Computed values

cubic Y$_{3}$TlZnP$_{4}$ (space group P-43m, no. 215), at 1 GPa / PET-OMAD-S (machine-learned potential) / volume: 28 Å^3/atom
orthorhombic AgLiS (space group Cmcm, no. 63) / PET-OMat-S (machine-learned potential) (remark: doubtful: it relaxed to a cell whose proportions differ from the given one's by over 8%) / lowest optical phonon frequency at Γ (imaginary shown as negative): 35.92 1/cm
K2Te (space group Fm-3m) / LDA / volume: 41 Å^3/atom [measured: volume = 45.15 Å³/atom (diffraction)]
Ru4Ir3 (space group P3m1), -0.75% uniaxial strain along [11-20] / CHGNet 0.3.0 (machine-learned potential) / volume: 14 Å^3/atom
alpha-MgSO$_{4}$, -0.75% strain applied along the [010] axis / PBE0@PBE / computed smallest direct gap: 8.801 eV
Pb2TiSnO6 (space group Pmm2) / LDA / hole effective mass (harmonic mean over directions): 0.543 m_0
orthorhombic Nb$_{4}$CN$_{3}$ (space group Cmmm, no. 65) / r2SCAN / a-axis length: 6.268 Å / unit-cell edge length b: 8.864 Å / unit cell dimension c: 3.144 Å / crystallographic density D$_{x}$: 8.094 g/cm^3 / mean NN distance: 2.181 Å / minimum first-shell distance around N: 2.218 Å
novgorodovaite (CaCH$_{2}$O$_{3}$Cl), (001) plane strained biaxially by -1% / PBEsol (remark: doubtful) / hole effective mass (harmonic mean over directions): 2.633 m_0
hexagonal GeSiO$_{4}$ (space group P6$_{3}$mc, no. 186) / SevenNet-l3i5 (machine-learned potential) / E$_{f}$: -2.1 eV atom⁻¹
rhombohedral BiOF (space group R-3m, no. 166) / PBEsol / a-axis length: 3.966 Å / unit cell dimension c: 20.17 Å / crystallographic density D$_{x}$: 8.848 g/cm^3 / mean NN distance: 2.330 Å / minimum first-shell distance around Bi: 2.247 Å / largest Bi–ligand distance in the first coordination shell: 2.794 Å [measured: BiOF (zavaritskite, P4/nmm): density = 9 g/cm³ (synthetic)]
orthorhombic AlB$_{2}$N$_{3}$ (space group Fmm2, no. 42), at 1.5 GPa / rev-vdW-DF2 / computed smallest direct gap: 2.191 eV
cubic YF$_{3}$ (space group Pm-3m, no. 221), optimized from Pm-3m input geometry / PBEsol / a-axis length: 4.331 Å / crystallographic density D$_{x}$: 2.983 g/cm^3 / mean NN distance: 2.165 Å / closest interatomic contact involving yttrium: 2.165 Å [measured: YF3 (Pnma): density = 5.069 g/cm³]
body-centered cubic Ni / PBEsol / volume: 10 Å^3/atom [measured: Ni (Fm-3m): volume = 10.94 Å³/atom (diffraction)]
rhombohedral NaICl$_{2}$ (space group R-3m, no. 166) / GW (G0W0@PBE) / computed bandgap energy: 4.1 eV
monoclinic CoAuAs$_{4}$ (space group C2/m, no. 12) / MACE-MPA-0 (machine-learned potential) (remark: doubtful: it includes the strain energy of another functional's geometry) / E$_{f}$: 0.1 eV atom⁻¹
orthorhombic SnSiO$_{4}$ (space group Cmmm, no. 65) / PBEsol / volume: 10 Å^3/atom
HfNb2N3 (space group P2/m) / PET-OMat-S (machine-learned potential) / volume: 11 Å^3/atom
hexagonal RuAg (space group P-6m2, no. 187) / WC / density of states within about 0.2 eV of the Fermi energy: 1.416 states/eV per atom / electron spin polarization in an energy window around E$_{F}$: -0.18 %
rhombohedral CdZnSn$_{2}$O$_{6}$ (space group R3, no. 146), -1% strain applied along the [11-20] axis / LDA / E$_{strain}$: 0.718 meV/atom / σ$_{uniaxial}$ (tensile > 0): -1.942 GPa
CaMn2Pb2 (space group I4/mmm), spins alternating (110) planes / WC / magnetization M: 0.0 Bohr magnetons per atom
trigonal SiGe$_{3}$ (space group P3m1, no. 156), (0001) plane strained biaxially by +2% / PBEsol / volume: 23 Å^3/atom
trigonal WMoS$_{3}$Se (space group P3m1, no. 156), +1.5% strain applied along the [1-100] axis / PBE+D3(BJ) (remark: doubtful) / CBM effective mass: 0.70 m_0
LaYO3 (space group Cm), +1% biaxial strain in the (001) plane / LDA / volume: 15 Å^3/atom
1T-HfS$_{2}$ / PBE+D3(BJ) / computed smallest direct gap: 1.788 eV